DFT results

With LDA, we obtain for gamma-InSe (space group R3m) (-0.8% uniaxial strain along [11-20]) a strain-induced change in total energy of 0.324 meV per atom and a uniaxial normal stress (compression negative) of -0.469 GPa.
Calculations on rhombohedral BeHgMg2Se4 (space group R3m) with r2SCAN (remark: without LO-TO splitting) yield a maximum zone-center phonon frequency (no LO-TO splitting) of 519 cm-1.
Calculations on AsOBr (space group P4/nmm) with r2SCAN yield a harmonic average of the effective mass of holes over crystal directions of 0.664 m_e.
Calculations on monoclinic N2S3O2 (space group C2/c) (under 8 GPa) with HSE06+D3(BJ) yield a volume per atom of 12.9 A^3/atom.
With AM05, we obtain for rhombohedral CdGeN2 (space group R-3m) a computed E_gap of 0.00 eV.
With MACE-MPA-0 (machine-learned potential), we obtain for tetragonal LaPt2Al2 (space group I4/mmm) (remark: without LO-TO splitting) a maximum zone-center phonon frequency (no LO-TO splitting) of 300 cm-1.
With vdW-DF2, we obtain for rhombohedral ordered Mg0.75Zn0.25Ge2 (space group R-3m) an average DOS within approximately ±0.4 eV of the Fermi level of 0.281 states/eV per atom.
Calculations on trigonal Ga2AlPAs2 (space group P3m1) with r2SCAN yield a cell parameter a of 3.960 Å, a lattice parameter c of 9.704 Å, a theoretical density of 4.376 g/cm³ and an average nearest-neighbour interatomic distance of 2.410 Å.
With PBEsol, we obtain for rhombohedral AlNiF6 (space group R-3) (remark: without LO-TO splitting) a maximum zone-center phonon frequency (no LO-TO splitting) of 623 cm-1.
Calculations on rhombohedral Ca3Al2Te6 (space group R3) with PBEsol yield a cell parameter a of 8.588 Å, a lattice parameter c of 18.91 Å, a theoretical density of 3.877 g/cm³, an average nearest-neighbour interatomic distance of 2.732 Å, a minimum first-shell distance around Al of 2.571 Å and a largest Al–ligand distance in the first coordination shell of 2.723 Å.
Calculations on tetragonal MgZrZn2 (space group P4/mmm) with vdW-DF-cx (remark: doubtful: it includes the strain energy of another functional's geometry) yield a formation energy per atom of -0.22 eV/atom.
With r2SCAN, we obtain for trigonal Mg3ZnS3Se (space group P3m1) a formation energy per atom of -1.43 eV/atom.
Calculations on trigonal In3Ga3S3TeSe2 (space group P31m) with LDA (remark: doubtful: the gap is so narrow that the bands may be inverted) yield a conduction-band effective mass of 0.13 m_e.
Calculations on tetragonal YPt2Zn (space group I4/mmm) with M06-SX yield an average DOS within approximately ±0.2 eV of the Fermi level of 0.240 states/eV per atom and an average electron speed at the Fermi level of 9.619 10⁵ m/s.
Calculations on tetragonal Ti2Ru4IrAl3 (space group P4mm) with PBEsol yield an average DOS within approximately ±0.2 eV of the Fermi level of 0.473 states/eV per atom, a Voigt–Reuss–Hill shear modulus of 116.8 GPa, an aggregate Young's modulus Y (VRH) of 299.9 GPa, a C11 of 403.4 GPa, a C12 of 140.3 GPa and a C13 of 149.4 GPa.
With PBEsol+SOC, we obtain for trigonal CrNiSe2 (space group P-31m) (remark: not the ground state) a net magnetic moment μ of 0.71 μB/atom.
With LDA, we obtain for monoclinic Mo2SnPbO8 (space group P21) (remark: doubtful: it includes the strain energy of another functional's geometry) a formation energy per atom of -2.03 eV/atom.
With r2SCAN, we obtain for Sc2MnAgC (space group P4/mmm) (+1.5% uniaxial strain along [001]) a cell parameter a of 4.558 Å, a lattice parameter c of 3.954 Å, a theoretical density of 5.351 g/cm³, an average nearest-neighbour interatomic distance of 2.306 Å, a minimum first-shell distance around Mn of 1.977 Å and a largest Mn–ligand distance in the first coordination shell of 1.977 Å.
Calculations on monoclinic WTi4 (space group C2/m) with HSE06 yield a bulk modulus B0 of 144 GPa.
With r2SCAN, we obtain for hexagonal Sc2WB6 (space group P6/mmm) (remark: without LO-TO splitting) a maximum zone-center phonon frequency (no LO-TO splitting) of 868 cm-1.
Calculations on Te2Se (space group R3m) (at 1.5 GPa) with rev-vdW-DF2 yield a volume per atom of 29.3 A^3/atom.
Calculations on tetragonal ScNbMoGa (space group P4mm) (ε_biax = +1% in the (110) plane, all other strains zero) with r2SCAN+rVV10 yield a computed E_gap of 0.00 eV.
With HSE06, we obtain for tetragonal TaNbCu3Ru3 (space group P4mm) (cell parameters taken from TaNbCu3Al3) a computed E_gap of 0.00 eV.
Calculations on monoclinic HfSnO4 (space group P2/c) with r2SCAN yield a bulk modulus B0 of 182 GPa.
Calculations on MgCuPdZn (space group F-43m) with MACE-MPA-0 (machine-learned potential) yield a bulk modulus B0 of 93 GPa.
With SevenNet-0 (machine-learned potential), we obtain for K2AlH5 (space group P4/mmm) a bulk modulus B0 of 17 GPa.
Calculations on tetragonal ScRh2CuB (space group P4/mmm) with MS2 yield a computed E_gap of 0.00 eV.
Calculations on orthorhombic TaPt2Cu (space group Pmmm) with MACE-MPA-0 (machine-learned potential) yield a lowest q = 0 optical phonon frequency ν_opt (minus sign if imaginary) of 89.02 cm-1.
With PBEsol+SOC, we obtain for tetragonal CoRu3Ni4 (space group P4/mmm) (cell parameters taken from CoPt3Ni4) a net magnetic moment μ of 0.31 μB/atom.
Calculations on Heusler YPd2Sn (under 10 GPa) with r2SCAN yield a lowest q = 0 optical phonon frequency ν_opt (minus sign if imaginary) of 85.36 cm-1, an electron-phonon interaction constant lambda of 0.986 and an average distance an electron travels between collisions at 300 K of 3.195 nm. Experiment gives YPd2Sn (Fm-3m) at ambient pressure an electron–phonon coupling constant of 0.7 (polycrystal, by McMillan's formula, inverted McMillan formula from Tc and the Debye temperature).
With r2SCAN, we obtain for monoclinic TiCr5 (space group C2/m) a cell parameter a of 8.681 Å, a b-axis length of 4.065 Å, a lattice parameter c of 4.984 Å, a theoretical density of 7.093 g/cm³, an average nearest-neighbour interatomic distance of 2.465 Å and a β (conventional cell) of 124.9 degrees.
Calculations on tetragonal Y2O2Te (space group I4/mmm) (under 10 GPa) with PET-MAD-S 1.6 (machine-learned potential) yield a lattice thermal conductivity at 300 K, averaged over x, y and z of 20.80 W/mK, a lattice thermal conductivity perpendicular to the c axis at 300 K of 25.25 W/mK, a lattice contribution to the c-axis thermal conductivity at 300 K of 11.91 W/mK and a directionally averaged lattice thermal conductivity at 300 K without isotope scattering of 21.66 W/mK.